Simulation summary

monoclinic Pt4S5Se3 (Pm) | optB88-vdW | computed electronic band gap: 0.2 eV
tetragonal At2Ca2ClF (P-4m2) | DFT (PBEsol) | computed electronic band gap: 3.0 eV
tetragonal Al3As2P (I-4m2), (110)-plane biaxial strain: +1.6%, cell clamped out of plane | PBEsol0 | computed electronic band gap: 2.7 eV
tetragonal CoPt8 (I4/mmm), at a pressure of 5 GPa | mBEEF | computed electronic band gap: 0.0 eV
tetragonal MgPd5Te (P4/mmm) | HSE06 hybrid DFT | computed electronic band gap: 0.0 eV
Ag2HgSiSe3Te (Cm), -0.75% biaxial strain in the (001) plane | HSE06 hybrid DFT | computed electronic band gap: 0.8 eV
rhombohedral CIN (R3m), at a pressure of 2 GPa | r2SCAN+D3(BJ) | computed electronic band gap: 4.4 eV
tetragonal Y2Zn (I4/mcm) | r2SCAN meta-GGA | computed electronic band gap: 0.0 eV
tetragonal AsCdK (P4/nmm) | HSE06 hybrid DFT | computed electronic band gap: 1.0 eV
tetragonal Cu2IrMg (P4/mmm) | SCAN | computed electronic band gap: 0.0 eV
tetragonal Al4CaIrSi2 (P4/mmm) | HISS+SOC | computed electronic band gap: 0.0 eV
monoclinic CdH2O2 (Cm) | evGW@r2SCAN | computed electronic band gap: 4.5 eV [measured: CdH2O2 (P-3m1): band gap 4.45 eV (nanostructure, 40 nm, optical absorption)]
LiLu2O3H (Immm) | mBEEF | computed electronic band gap: 2.6 eV
tetragonal CoFeNi2 (P4/mmm) | WC | computed electronic band gap: 0.0 eV
monoclinic Ag2Ba2La2S5Se (Cm) | HSE06 hybrid DFT | computed electronic band gap: 2.1 eV
MgCdZnTe3 (Cm) | DFT (PBEsol) | computed electronic band gap: 1.0 eV
InGa4Sb5 (R3m), at 4.5 GPa | HSE12s | computed electronic band gap: 0.9 eV
Zn2GeO4 (Imma) | PBEsol+D3 | computed electronic band gap: 1.2 eV [measured: Zn2GeO4 (R-3): band gap 4.68 eV]
tetragonal LuRuSn (P4/nmm), lattice fixed to that of LaRuSn | DFT (PBEsol) | computed electronic band gap: 0.0 eV
orthorhombic Ir2La2Ni (Immm), (001)-plane biaxial strain: +4.5%, cell clamped out of plane | HSE06 hybrid DFT | computed electronic band gap: 0.0 eV
tetragonal ZrCl4 (zirconium(IV) chloride) (I-42m), at a pressure of 2 GPa | HSE06+D3 | computed electronic band gap: 5.5 eV
KGaF4 (P4/mmm) | DD-RSH-CAM | computed electronic band gap: 12.0 eV
Al2Ge4O11 (P-1), on the lattice of Al2Si4O11 | DFT (PBEsol) | computed electronic band gap: 1.8 eV
NiCoO2 (R-3m), +2.4% biaxial strain in the (0001) plane | HSE06 hybrid DFT | computed electronic band gap: 0.0 eV